Crystal & Space group & Case & experiment & Functional & Result \\
\hline
CaAuF5 & P-1 & - & - & PBEsol & lattice constant a 4.279 Å; lattice constant b 5.231 Å; lattice constant c 5.907 Å; density 4.503 g/cm³; mean distance to the nearest neighbour 1.986 Å \\
zinc silicon nitride (ZnSiN$_2$) & R$\bar{3}$m, no. 166 & pressure: 6 GPa & - & PBEsol & lattice constant a 2.801 Å; lattice constant c 14.77 Å; density 6.029 g/cm³; mean distance to the nearest neighbour 1.972 Å; shortest distance from N to its first shell of neighbours 1.905 Å; longest distance from N to its first shell of neighbours 1.905 Å \\
galena (lead(II) sulfide) & Fm$\bar{3}$m, no. 225 & - & a = 5.908 Å (rock salt, 1.2 K, neutron powder diffraction), density 7.5 g/cm³ (300 K) & PBEsol & lattice constant a 5.902 Å; density 7.731 g/cm³; mean distance to the nearest neighbour 2.951 Å; mean distance from Pb to its 6 nearest neighbours 2.951 Å \\
TiCoNiAl intermetallic & Pmmm, no. 47 & - & - & PBEsol & lattice constant a 2.829 Å; lattice constant b 4.076 Å; lattice constant c 4.218 Å; density 6.571 g/cm³; mean distance to the nearest neighbour 2.481 Å \\
indium telluride (In$_3$Te$_4$) & R$\bar{3}$m, no. 166 & +1.5% [1$\bar{1}$00] uniaxial strain & unstrained In3Te4 (hR7, R-3m): a = 4.27, c = 40.9 Å & r2SCAN+D3(BJ) & lattice constant a 4.313 Å; lattice constant c 41.05 Å; density 6.503 g/cm³; mean distance to the nearest neighbour 2.932 Å; shortest distance from In to its first shell of neighbours 2.866 Å; longest distance from In to its first shell of neighbours 3.271 Å \\
Br$_2$ClIK$_4$ & I$\bar{4}$, no. 82 & biaxial ε$_∥$ = +2.25%, (001) plane & - & PBEsol & lattice constant a 7.615 Å; density 2.036 g/cm³; mean distance to the nearest neighbour 3.100 Å; shortest distance from Br to its first shell of neighbours 3.147 Å; longest distance from Br to its first shell of neighbours 3.179 Å \\
CsRbGeBr4 & I4mm & +1% biaxial strain in the (110) plane & - & r2SCAN & lattice constant a 5.491 Å; lattice constant c 17.85 Å; density 3.769 g/cm³; mean distance to the nearest neighbour 3.004 Å; shortest distance from Br to its first shell of neighbours 2.721 Å; longest distance from Br to its first shell of neighbours 2.962 Å \\
strontium magnesium tin silicide (SrMg$_2$SnSi) & I4mm, no. 107 & - & - & PBEsol & lattice constant a 4.584 Å; lattice constant c 11.78 Å; density 3.797 g/cm³; mean distance to the nearest neighbour 2.850 Å \\
ordered Sr$_{0.5}$Ca$_{0.5}$F$_2$ & R$\bar{3}$m, no. 166 & - & - & r2SCAN & lattice constant a 3.984 Å; lattice constant c 19.45 Å; density 3.795 g/cm³; mean distance to the nearest neighbour 2.389 Å \\
strontium gold silicide (Sr$_2$Au$_3$Si) & Pmm2, no. 25 & - & - & r2SCAN & lattice constant a 4.160 Å; lattice constant b 4.540 Å; lattice constant c 7.888 Å; density 8.853 g/cm³; mean distance to the nearest neighbour 2.784 Å; mean distance from Si to its 3 nearest neighbours 2.468 Å \\
CH$_2$N$_4$ & P1, no. 1 & pressure: 2 GPa & CH2N4 (P1): a = 3.725, b = 4.773, c = 4.936 Å (293 K, X-ray diffraction, on the paper's own axes) & rVV10 & lattice constant a 3.399 Å; lattice constant b 4.501 Å; lattice constant c 4.891 Å; density 1.787 g/cm³; mean distance to the nearest neighbour 1.175 Å; shortest distance from N to its first shell of neighbours 1.065 Å \\
ordered In$_{0.25}$Al$_{0.75}$As & Cm, no. 8 & - & - & HSE06 & lattice constant a 13.56 Å; lattice constant b 4.089 Å; lattice constant c 7.086 Å; density 4.252 g/cm³; mean distance to the nearest neighbour 2.473 Å; β of the conventional cell 100.0 ° \\
D019 Ir$_3$Mo & - & biaxial ε$_∥$ = +2.4%, (11$\bar{2}$0) plane & unstrained Ir3Mo (MgCd3 type, P63/mmc): a = 5.487, c = 4.385 Å & r2SCAN & lattice constant a 5.584 Å; lattice constant c 4.492 Å; density 18.77 g/cm³; mean distance to the nearest neighbour 2.709 Å; shortest distance from Mo to its first shell of neighbours 2.714 Å; longest distance from Mo to its first shell of neighbours 2.796 Å \\
magnesium nickel phosphide (MgNiP) & P4/nmm, no. 129 & - & - & r2SCAN & lattice constant a 3.778 Å; lattice constant c 5.875 Å; density 4.514 g/cm³; mean distance to the nearest neighbour 2.409 Å \\
Ge5Si3C6 & Cm & - & - & r2SCAN & lattice constant a 23.76 Å; lattice constant b 3.238 Å; lattice constant c 4.747 Å; density 4.817 g/cm³; mean distance to the nearest neighbour 1.831 Å; β of the conventional cell 101.2 ° \\
GeSiTi & C2/c, no. 15 & - & - & r2SCAN & lattice constant a 4.901 Å; lattice constant b 8.438 Å; lattice constant c 4.962 Å; density 5.521 g/cm³; mean distance to the nearest neighbour 2.572 Å; β of the conventional cell 119.4 ° \\
AlB$_2$GaP$_4$ & Pm, no. 6 & biaxial ε$_∥$ = -1.6%, (100) plane & - & HSE06 & lattice constant a 6.112 Å; lattice constant b 3.464 Å; lattice constant c 6.153 Å; density 3.252 g/cm³; mean distance to the nearest neighbour 2.056 Å; shortest distance from P to its first shell of neighbours 1.947 Å \\
w-indium(III) nitride & - & -1.5% [1$\bar{1}$00] uniaxial strain & unstrained InN (P63mc): a = 3.533, c = 5.693 Å (300 K); unstrained InN (wurtzite, P63mc): density 6.91 g/cm³ (X-ray) & r2SCAN & lattice constant a 3.517 Å; lattice constant c 5.748 Å; density 6.877 g/cm³; mean distance to the nearest neighbour 2.157 Å; shortest distance from N to its first shell of neighbours 2.157 Å; longest distance from N to its first shell of neighbours 2.171 Å \\
scandium zirconium nitride (ScZrN$_2$) & P4/mmm, no. 123 & -1% [110] uniaxial strain & - & r2SCAN & lattice constant a 3.199 Å; lattice constant c 4.541 Å; density 5.867 g/cm³; mean distance to the nearest neighbour 2.249 Å; shortest distance from N to its first shell of neighbours 2.249 Å; longest distance from N to its first shell of neighbours 2.276 Å \\
Al$_4$AsP$_2$Sb & R3m, no. 160 & - & - & r2SCAN & lattice constant a 4.026 Å; lattice constant c 39.60 Å; density 3.285 g/cm³; mean distance to the nearest neighbour 2.425 Å; shortest distance from Sb to its first shell of neighbours 2.566 Å; longest distance from Sb to its first shell of neighbours 2.655 Å \\
C2BrNO & P-1 & - & - & HSE06+D3 & lattice constant a 4.230 Å; lattice constant b 6.969 Å; lattice constant c 7.695 Å; density 2.163 g/cm³; mean distance to the nearest neighbour 1.316 Å \\
Au$_2$S$_4$SiZn & Pmn2$_1$, no. 31 & biaxial ε$_∥$ = -1.2%, (001) plane & - & HSE06 & lattice constant a 7.358 Å; lattice constant b 7.218 Å; lattice constant c 6.473 Å; density 5.947 g/cm³; mean distance to the nearest neighbour 2.217 Å; shortest distance from S to its first shell of neighbours 2.126 Å \\
MgLaCu$_2$Al intermetallic & I$\bar{4}$m2, no. 119 & - & - & PBEsol & lattice constant a 4.150 Å; lattice constant c 11.19 Å; density 5.470 g/cm³; mean distance to the nearest neighbour 2.660 Å \\
TaW intermetallic & Cmm2, no. 35 & - & - & r2SCAN & lattice constant a 3.218 Å; lattice constant b 4.612 Å; lattice constant c 13.61 Å; density 17.99 g/cm³; mean distance to the nearest neighbour 2.749 Å \\